Computed values

- D022 TaNi$_3$ (space group I4/mmm, tetragonal): r²SCAN+rVV10 mean atomic volume 12 Å³/atom [expt.: volume = 12.26 Å³/atom (diffraction)]
- Pb$_2$CdSe$_2$Te (11$\bar{2}$0) surface (space group P$\bar{3}$m1, trigonal), 8.6 Å film: LAK calculated band gap 1.6 eV
- ZrNb2MoS8 (space group P3m1), neutral S vacancy (site 6 of 8), 36-atom cell: r²SCAN+rVV10 (remark: doubtful) total spin magnetic moment of the cell 6.708 μB, maximum spin magnetic moment on a single atom 0.504 μB
- V$_6$MoRu (space group P4/mmm, tetragonal), Ti substitutional on vanadium (Ti$_\text{V}$) (site 1 of 3), 1 in 24: BEEF-vdW density of states N(E) averaged over approximately E$_F$ ± 0.4 eV 1.123 states/eV per atom
- Y6SbTe3S2 (space group C2/m), (010) surface, 18.5 Å film: HSE06 density of states N(E) averaged over approximately E$_F$ ± 0.2 eV 0.426 states/eV per atom
- IrPd$_5$ (space group P$\bar{6}$m2, hexagonal), Zn substitutional on Pd (Zn$_\text{Pd}$) (site 2 of 3), 1 in 45: HSE06 (remark: doubtful: it includes the strain energy of another functional's geometry) substitutional energy -2.1 eV
- ordered Cs$_{0.5}$Li$_{0.5}$I (space group P4/nmm, tetragonal): rev-vdW-DF2 calculated band gap 3.4 eV
- Pt3Si (space group Pnma), (100) surface, 13.8 Å film: HSEsol density of states N(E) averaged over approximately E$_F$ ± 0.2 eV 0.263 states/eV per atom
- Mg$_5$CdY$_8$Ag$_2$ (space group I4/mmm, tetragonal): PBEsol enthalpy of formation -0.2 eV atom⁻¹
- Na5NpO6 (space group C2/m), N substituting for O (site 1 of 2), 1 in 18: PBEsol substitutional energy 5.2 eV
- FeAuZn (space group P4/nmm): r²SCAN+rVV10 calculated band gap 0.0 eV
- HfTa$_4$C$_2$N$_2$ (space group C2/m, monoclinic): PET-OMAD-S (machine-learned potential) polycrystalline transverse sound velocity 3.007 km s⁻¹, Debye temperature Θ$_D$ from the average sound velocity 437.0 K